First-principles data

formula	symmetry	method	theoretical energy band gap [eV]	experimental value
Cs2AgSbTe4	No. 70	r²SCAN+rVV10	0.3	-
Lu2UHfO8	No. 82	HSE06	3.7	-
HeLa8N8	No. 216	r2SCAN	0.6	-
SrBON	No. 14	HSE06	4.8	-
HfAl2P2Se2	No. 164	r2SCAN	0.0	-
MgZn3O4	No. 63	an optimally tuned hybrid with spin-orbit coupling	4.2	MgZn3O4 (alloy, P63mc): band gap 3.83 eV (film, optical absorption)
FrRbS	Pnma	HSE06	2.8	-
TiNbO3(PO4)	No. 7	HSEsol	3.8	-
MnVW4Se12	No. 174	r²SCAN+rVV10	0.5	-
NaSbS2	No. 1	HSE06	2.5	NaSbS2 (monoclinic, C2/c): band gap 1.73 eV (powder, 300 K, UV-Vis diffuse reflectance)
BaCaSi	No. 62	r2SCAN	0.5	-
Ga2SnO4	No. 40	HSE06	4.2	-
La24V7O45(BO3)	No. 6	HSE06	2.6	-
Y2OsI2	R-3m	r²SCAN+rVV10	0.0	-
Li4Zn2InSbS8	No. 16	HSE06	2.7	-
Sr8Ag7Cu(AsO4)8	No. 5	r²SCANh	2.0	-
RhSiSe	No. 14	G0W0 with spin-orbit coupling	1.2	-
KTaO2	No. 194	HSE06	1.9	-
BaIn2Te2Se2	No. 62	HSE06	0.3	-
V2W8Mo2O35	No. 2	DD-RSH-CAM with spin-orbit coupling	3.3	-
CuMn14S14At	No. 82	HSE06	2.9	-
LaTiS3	No. 62	HSE06	1.2	-
Lu3Bi5O12	No. 217	r2SCAN	3.2	-
Ga2O3	R-3m	DD-r²SCANH with spin-orbit coupling	3.7	Ga2O3 (β, monoclinic): band gap 4.8 eV (approximate)
Y4N2Te3	Pnma	HSE06	1.9	-
Ti8Sn15WO48	No. 35	HSE06	0.8	-
KRu4Ga2As2	No. 139	r²SCAN+rVV10	0.0	-
Hf35TlSn3GeC28Sb10	No. 143	r2SCAN	0.0	-
Mg5Cd24SiSe30	No. 5	HSEsol	0.7	-
KLaMg4Zn12N12	No. 149	r²SCANh	1.4	-
Pd2GaSn3	No. 166	r2SCAN	0.0	-
NaNbN2	No. 13	HSE06	2.3	-